First-principles data

According to r²SCAN, Al1 La2 Lu1 O6 in C2/m (under uniaxial strain of +1.6% in the [001] direction) has an electron band mass of 1.10 m_0. According to r²SCAN, Hg1 Te8 Zn7 in Pm has a calculated minimum direct band gap of 1.272 eV. At the r²SCAN level, InBiS2 in P-6m2 shows an enthalpy of formation of -0.17 eV/atom. At the GGA-PBEsol level, Co5 Ti3 in Im3̄m shows a N(E) within ~0.2 eV of E_F of 1.480 states/eV per atom, a spin polarisation in the vicinity of the Fermi level of -57.67 % and a largest local spin magnetic moment μ_spin of 0.929 μ_B. According to GGA-PBEsol, Bi1 Sb1 Te3 in R3m (6 GPa) has a unit-cell parameter a of 4.224 Å, a unit-cell edge length c of 27.80 Å, a crystallographic density D_x of 8.273 g/cm³, a mean nearest-neighbour distance of 3.046 Å, a min. Sb–1NN distance of 3.026 Å and a longest Sb bond length in the first coordination shell of 3.047 Å. According to MACE-MPA-0 (machine-learned potential), Bi1 Li6 Na1 O6 in R3̄m has a V/N of 11.1 Å3/atom. According to PET-OMat-S (machine-learned potential), C5 N1 Nb6 in C2/m has a wavenumber of the lowest-lying optical phonon at the Brillouin zone centre (negative if imaginary) of 109.2 cm⁻¹. According to GFN1-xTB (tight binding), Ag in Fm-3m has a V/N of 18.9 Å3/atom. In experiments on it, the volume is 17.05 Å³/atom (293 K, diffraction). At the r²SCAN level, HfSn3S8 in R-3m (+1.5% biaxial strain in the (0001) plane) shows an electron band mass of 0.43 m_0. At the DFT-LDA level, Pt1 S4 Sn1 in P3m1 shows a reciprocal of the direction-averaged inverse hole effective mass of 1.019 m_0. According to DFT-LDA, trigonal selenium (-3.6% equibiaxial strain in (0001)) has an E_strained − E_unstrained of 11.52 meV/atom and a mean in-plane stress σ_∥ (positive = tensile) of -2.091 GPa. At the HSE level, Pb2 S1 Se1 in P4/nmm (+2.25% shear deformation between [100] and [001]) shows a calculated minimum direct band gap of 0.756 eV. Experiment gives unstrained PbS0.5Se0.5 (alloy, Fm-3m) a band gap of 0.33 eV (300 K).